Calculated properties

compound & space group & system & measured & method & remark & result \\
\hline
Fe2RuPt & No. 123 & at 2 GPa & - & DFT-PBEsol & - & density of states within about 0.2 eV of the Fermi level 1.434 states/eV per atom; spin polarisation near the Fermi level -33.62 %; largest spin moment on one atom 2.428 μB \\
In2GaSbAs2 & No. 156 & +0.8% uniaxial strain along [0001] & - & DFT-PBE & - & density of states within about 0.2 eV of the Fermi level 0.073 states/eV per atom \\
niccolite (nickel arsenide) & - & at 5 GPa & NiAs (niccolite, P63/mmc) at ambient pressure: melting point = 962 °C, or 1235 K & DFT-PBEsol & - & density of states within about 0.2 eV of the Fermi level 0.518 states/eV per atom; mean Fermi velocity 5.993 10⁵ m/s; melting point 1249 K \\
ZrW2Mo & No. 10 & - & - & DFT-PBEsol & - & density of states within about 0.2 eV of the Fermi level 0.782 states/eV per atom; mean Fermi velocity 4.964 10⁵ m/s \\
Ti3P2S3 & P-62m & - & - & DFT-PBEsol & - & density of states within about 0.2 eV of the Fermi level 0.323 states/eV per atom \\
Fe2CoNi5 & No. 47 & -0.8% biaxial strain in the (100) plane & - & DFT-PBE & - & density of states within about 0.2 eV of the Fermi level 0.649 states/eV per atom; spin polarisation near the Fermi level -54.64 %; largest spin moment on one atom 2.772 μB \\
Hf3VSSe7 & - & sheet & - & DFT-PBEsol & - & density of states within about 0.2 eV of the Fermi level 0.436 states/eV per atom; spin polarisation near the Fermi level 80.22 %; largest spin moment on one atom 1.105 μB \\
Mg3Tm & No. 221 & - & - & PBE+U & - & density of states within about 0.2 eV of the Fermi level 0.717 states/eV per atom; mean Fermi velocity 6.483 10⁵ m/s; spin polarisation near the Fermi level 0.61 %; largest spin moment on one atom 1.028 μB \\
HfTiAg & No. 107 & -0.5% biaxial strain in the (100) plane & - & DFT-PBEsol & - & density of states within about 0.2 eV of the Fermi level 0.495 states/eV per atom; mean Fermi velocity 4.060 10⁵ m/s; energy relative to the unstrained cell 0.630 meV/atom; mean in-plane stress, positive in tension -1.022 GPa \\
SrFeO2 & No. 123 & +2.4% biaxial strain in the (001) plane & unstrained SrFeO2 (P4/mmm): ordered moment = 3.6 μB (for Fe, 10 K, neutron powder diffraction) & WC & - & density of states within about 0.2 eV of the Fermi level 0.489 states/eV per atom; mean Fermi velocity 3.254 10⁵ m/s; spin polarisation near the Fermi level -68.36 %; largest spin moment on one atom 2.807 μB; energy relative to the unstrained cell 12.40 meV/atom; mean in-plane stress, positive in tension 5.945 GPa \\
ZrRuNiSi2 & I-4m2 & - & - & DFT-PBE & - & density of states within about 0.2 eV of the Fermi level 0.495 states/eV per atom; shear modulus (Hill average) 92.10 GPa; Young's modulus (Hill average) 236.5 GPa; elastic constant C11 279.2 GPa; elastic constant C12 133.7 GPa; elastic constant C13 125.9 GPa \\
ZrS (zirconium monosulfide) & No. 129 & - & - & DFT-PBE & - & density of states within about 0.2 eV of the Fermi level 0.638 states/eV per atom; mean Fermi velocity 5.097 10⁵ m/s; Drude plasma energy (mean over directions) 5.904 eV; Drude plasma energy (in the basal plane) 6.938 eV; Drude plasma energy (along c) 2.881 eV; resistivity times mean free path, ρλ (mean over directions) 9.029 10⁻¹⁶ Ω m² \\
Cu2ZnSnO4 & P-3m1 & +2.25% biaxial strain in the (0001) plane & - & DFT (LDA) & - & density of states within about 0.2 eV of the Fermi level 0.576 states/eV per atom; largest spin moment on one atom 0.000 μB \\
antiperovskite Mn3GaC & Pm-3m & - & ordered moment = 1.54 μB (powder, for Mn, 150 K, neutron diffraction) & r2SCAN+rVV10 & - & density of states within about 0.2 eV of the Fermi level 0.445 states/eV per atom; spin polarisation near the Fermi level -35.18 %; largest spin moment on one atom 3.335 μB \\
NbMo2 & No. 139 & - & - & PW91 & - & density of states within about 0.2 eV of the Fermi level 0.501 states/eV per atom; mean Fermi velocity 7.531 10⁵ m/s \\
HfTa2Ge6 & C222 & - & - & SCAN & - & density of states within about 0.2 eV of the Fermi level 0.244 states/eV per atom \\
Ag2In3 & No. 12 & at 0.5 GPa & - & DFT-PBEsol & - & density of states within about 0.2 eV of the Fermi level 0.343 states/eV per atom \\
TaNbMoSi6 & No. 3 & - & - & DFT-PBE & - & density of states within about 0.2 eV of the Fermi level 0.317 states/eV per atom \\
MoReS4 & - & sheet, -0.75% biaxial strain in its plane & - & DFT-PBE & - & density of states within about 0.2 eV of the Fermi level 0.528 states/eV per atom; energy relative to the unstrained cell 1.082 meV/atom; mean in-plane stress, positive in tension -0.798 N/m \\
VC2 & No. 191 & on the lattice of VB2 & - & DFT (LDA) & - & density of states within about 0.2 eV of the Fermi level 0.698 states/eV per atom; largest spin moment on one atom 0.000 μB \\
Nb2S3Se & - & sheet & - & DFT (LDA) & - & density of states within about 0.2 eV of the Fermi level 0.817 states/eV per atom \\
B2 MnPd & - & - & MnPd (P4/mmm): ordered moment = 4.4 μB (for Mn, neutron diffraction) & DFT-PBEsol & not the ground state & density of states within about 0.2 eV of the Fermi level 0.587 states/eV per atom; spin polarisation near the Fermi level -55.67 %; largest spin moment on one atom 3.871 μB \\
Ni2AgCu3 & No. 6 & -1.2% biaxial strain in the (001) plane & - & LAK & - & density of states within about 0.2 eV of the Fermi level 0.573 states/eV per atom \\
La2TiFeO6 & No. 123 & - & - & DFT-PBEsol & - & density of states within about 0.2 eV of the Fermi level 0.314 states/eV per atom; spin polarisation near the Fermi level -38.40 %; largest spin moment on one atom 2.715 μB \\